Calculated properties

formula  space group  system  method  result  lab value
MoW2Si6  C2/m  -  r2SCAN meta-GGA  minimum optical phonon frequency ω_min at the Γ point (imaginary modes negative) 131.8 1/cm  -
ZrPtGe  F-43m  -  DFT (PBE)  minimum optical phonon frequency ω_min at the Γ point (imaginary modes negative) 170.5 1/cm; average high-frequency dielectric constant 17.81; static refractive index n(0) averaged over directions 4.220; birefringence (ne − no) 0.000  -
SiGe7  P3m1  -4.5% uniaxial strain along [0001], other dimensions held  DFT-LDA  minimum optical phonon frequency ω_min at the Γ point (imaginary modes negative) 43.43 1/cm  -
Ca3SbN  Pm-3m  +2% uniaxial strain along [110]  DFT (PBE)  minimum optical phonon frequency ω_min at the Γ point (imaginary modes negative) 94.57 1/cm  -
rutile GeO2  P42/mnm  -1% biaxial strain in the (001) plane  DFT (PBEsol)  minimum optical phonon frequency ω_min at the Γ point (imaginary modes negative) 148.5 1/cm; average high-frequency dielectric constant 4.367; static refractive index n(0) averaged over directions 2.090  unstrained GeO2 (P42/mnm): electronic permittivity = 4.4 (along c); unstrained GeO2 (crystalline, 6-coordinated Ge, P42/mnm): refractive index = 2.016 (at 589 nm, mean over crystal directions if anisotropic)
MoTa2S8  Cmmm  -  PET-OMAD-S (machine-learned potential)  minimum optical phonon frequency ω_min at the Γ point (imaginary modes negative) 13.81 1/cm  -
trigonal tellurium  P3221  +3.6% uniaxial strain along [0001], other dimensions held  PBE+D3(BJ)  minimum optical phonon frequency ω_min at the Γ point (imaginary modes negative) 77.28 1/cm  -
wurtzite boron monophosphide  -  -1% biaxial strain in the (0001) plane  PET-OMat-S (machine-learned potential)  minimum optical phonon frequency ω_min at the Γ point (imaginary modes negative) 211.9 1/cm  -